Calculated properties

When Fe3O4 (Fd-3m) at ambient pressure is measured, the saturation moment per atom is 0.6 μB (0 K). inverse spinel Fe<sub>3</sub>O<sub>4</sub> (at 2 GPa) was studied in r²SCAN, where its total magnetic moment per atom equals 0.57 μB/atom. Within TASK, KLaSn2O6 (space group P4/mmm) (+3% uniaxial strain along [001]) is found to have a calculated direct band gap of 3.239 eV. Within PBE, Fe<sub>4</sub>Co<sub>3</sub>Ni (space group No. 123) (+1.5% uniaxial strain along [110]) is found to have a total magnetic moment per atom of 2.16 μB/atom. A freestanding sheet of GeSb<sub>2</sub>Te<sub>4</sub> was studied in PBE, where its ionization potential equals 4.97 eV. Within PBE, Ta3NbC4 (space group Pmmm) (+0.75% uniaxial strain along [001]) is found to have a cell volume per atom of 11.3 Å³ per atom. CoNi<sub>2</sub>Si<sub>6</sub> (space group No. 71) (+3% uniaxial strain along [100]) was studied in PBEsol, where its electronic DOS in a window of about ±0.2 eV centered on the Fermi energy equals 0.171 states/eV per atom, its energy relative to the unstrained structure equals 7.650 meV atom⁻¹ and its uniaxial stress (+ tensile, − compressive) equals 6.413 GPa. ordered InSe<sub>0.5</sub>S<sub>0.5</sub> (space group No. 187) was studied in PET-MAD-S 1.6+D3(BJ) (machine-learned potential), where its cell volume per atom equals 27.9 Å³ per atom. Within PBE, Pb4S2TeSe (space group Pm) (remark: doubtful) is found to have an effective mass of electrons of 1.04 m₀. As measured, FeTi (Pm-3m) has a volume of 13.18 Å³/atom (diffraction). B2 FeTi was studied in PBEsol, where its cell volume per atom equals 12.4 Å³ per atom. MoVS<sub>3</sub>Se (space group No. 156) (+1.5% uniaxial strain along [1-100]) was studied in optB88-vdW, where its total magnetic moment per atom equals 0.14 μB/atom. ordered Ca<sub>0.5</sub>Ba<sub>0.5</sub>ZrO<sub>3</sub> (space group No. 123) (on the lattice of CaPbZr2O6) was studied in PBEsol, where its calculated VBM–CBM gap equals 3.22 eV. Within PW91, tetragonal Ba₂CoMoO₆ (space group P4/mmm, No. 123) is found to have a total magnetic moment per atom of 0.29 μB/atom. Within PBE, WMn3Co4P4 (space group Pm) (+2.25% biaxial strain in the (100) plane, other dimensions held) is found to have a total magnetic moment per atom of 0.87 μB/atom. In the lab, unstrained SiC (3C, F-43m) shows a hole mass of 0.45 m_e. Within LDA (VWN), 3C-SiC (+3% uniaxial strain along [110], other dimensions held) is found to have a hole effective mass m<sub>h</sub>* harmonically averaged over directions of 0.495 m₀. ordered NaTa<sub>0.5</sub>Nb<sub>0.5</sub>O<sub>3</sub> (space group No. 146) (+0.75% uniaxial strain along [0001]) was studied in LDA, where its calculated direct band gap equals 2.674 eV. Within HSE03, ScInBi<sub>2</sub>O<sub>6</sub> (space group No. 146) is found to have a calculated VBM–CBM gap of 3.89 eV. Within PBEsol, MgZn3O4 (space group Cm) (at 2.5 GPa) is found to have a cell volume per atom of 11.7 Å³ per atom. A sheet of GaTe was studied in r²SCAN, where its effective mass of electrons equals 0.27 m₀. Within PBE, Si<sub>2</sub>CGe (space group No. 160) (-0.8% biaxial strain in the (0001) plane) (remark: doubtful) is found to have an energy relative to the unstrained structure of 0.282 meV atom⁻¹. Si2GeO6 (space group C222) (-1% biaxial strain in the (001) plane) was studied in LDA (remark: doubtful), where its hole effective mass m<sub>h</sub>* harmonically averaged over directions equals 2.551 m₀. Ta<sub>3</sub>WC<sub>4</sub> (space group No. 15) (+1.6% uniaxial strain along [100], other dimensions held) was studied in PBEsol, where its electronic DOS in a window of about ±0.4 eV centered on the Fermi energy equals 0.326 states/eV per atom. Within GFN1-xTB (tight binding), ordered Hf<sub>0.25</sub>Ti<sub>0.75</sub>O<sub>2</sub> (space group No. 47) (remark: doubtful) is found to have an effective mass of electrons of 1.49 m₀. Within MACE-MPA-0 (machine-learned potential), Ni<sub>4</sub>TiSiO<sub>8</sub> (space group No. 216) is found to have a bulk modulus of 174 GPa. ZrNbN<sub>2</sub> (space group No. 74) was studied in PBEsol, where its electronic DOS in a window of about ±0.4 eV centered on the Fermi energy equals 0.383 states/eV per atom. LaFeSi (space group No. 129) (-3% uniaxial strain along [001]) was studied in r²SCAN, where its cell volume per atom equals 19.6 Å³ per atom. Within PBE, BaSrHfSnO<sub>6</sub> (space group No. 85) is found to have a formation enthalpy of -2.82 eV per atom. Ca<sub>2</sub>TiSnO<sub>6</sub> (space group No. 123) was studied in rigid-ion Morse (force field), where its lowest zone-center optical phonon frequency (negative if imaginary) equals 72.53 1/cm. A freestanding sheet of ReSeTe was studied in PBE (remark: without LO-TO splitting), where its top zone-centre optical mode equals 249 1/cm. In experiments on unstrained AlCu (η, C2/m), the density is 5.31 g/cm³. Within PBEsol, eta2-AlCu (space group C2/m) (-0.8% uniaxial strain along [100]) is found to have an a of 11.88 Å, a b lattice parameter of 4.076 Å, a c of 6.845 Å, a calculated density of 5.504 g/cm3, an average nearest-neighbor distance of 2.447 Å and a min. Cu–1NN distance of 2.375 Å. Within PBE, PbHgSeTe (space group P3m1) is found to have a cell volume per atom of 38.7 Å³ per atom. Within r²SCAN, La<sub>3</sub>Fe<sub>2</sub>AlO<sub>9</sub> (space group No. 65) (remark: doubtful: it includes the strain energy of another functional's geometry) is found to have a formation enthalpy of -3.01 eV per atom. Within SevenNet-l3i5 (machine-learned potential), InBSeF<sub>4</sub> (space group No. 216) is found to have a cell volume per atom of 15.1 Å³ per atom.